Task: estimate the SevenNet-0 (machine-learned potential) result for rhombohedral strontium lanthanum tantalum oxide Sr$_2$LaTaO$_6$ (R-3, no. 148).
Answer: compression modulus 111 GPa

Task: estimate the rVV10 result for MoReS3Te (P3m1).
Answer: compression modulus 53 GPa

Task: estimate the PET-OMAD-S (machine-learned potential) result for Cd7S2Se3Te2 (R3m).
Answer: compression modulus 49 GPa

Task: estimate the DFT (PBEsol) result for orthorhombic Nb$_2$V$_3$Cr intermetallic (Cmmm, no. 65).
Answer: compression modulus 195 GPa

Q: What does PET-OMat-S (machine-learned potential) give for tetragonal tin silicide SnSi$_{11}$ (P-4m2, no. 115)?
A: The compression modulus is 81 GPa.

Q: What does PET-OMat-S (machine-learned potential) give for InAl3BSb5 (R3m)?
A: The compression modulus is 50 GPa.

Task: estimate the DFT (PBEsol) result for rhombohedral cesium beryllium phosphide Cs$_4$BeP$_2$ (R-3m, no. 166).
Answer: compression modulus 16 GPa

Q: What does PET-OMAD-S (machine-learned potential) give for cubic Mg$_3$Ca intermetallic (Fm-3m, no. 225)?
A: The compression modulus is 30 GPa.

Task: estimate the MACE-MPA-0 (machine-learned potential) result for rhombohedral Al$_2$Zn$_3$S$_5$Se (R3, no. 146).
Answer: compression modulus 50 GPa

Task: estimate the SevenNet-l3i5 (machine-learned potential) result for cubic W$_3$Cr intermetallic (Fm-3m, no. 225).
Answer: compression modulus 313 GPa

Q: What does DFT (PBEsol) give for tetragonal ordered Cd$_{0.5}$Zn$_{0.5}$O (P-4m2, no. 115)?
A: The compression modulus is 123 GPa.

Q: What does DFT (PBEsol) give for Cu2GaAl2 (P-3m1)?
A: The compression modulus is 109 GPa.

Task: estimate the DFT (PBEsol) result for hcp Cu (P6$_3$/mmc, no. 194) (remark: doubtful: two programs disagree under PBEsol).
Answer: compression modulus 164 GPa
Experimentally, Cu (Fm-3m) has a bulk modulus of 137 GPa.

Task: estimate the SevenNet-l3i5 (machine-learned potential) result for tetragonal FeRhNi intermetallic (I4mm, no. 107) (remark: doubtful: it relaxed to a cell whose proportions differ from the given one's by over 8%).
Answer: compression modulus 300 GPa

Q: What does PET-OMat-S (machine-learned potential) give for orthorhombic Hf$_4$Nb$_4$InSn intermetallic (Cmmm, no. 65)?
A: The compression modulus is 122 GPa.

Task: estimate the MACE-MPA-0 (machine-learned potential) result for Ag5Sn2 (P4/mmm).
Answer: compression modulus 58 GPa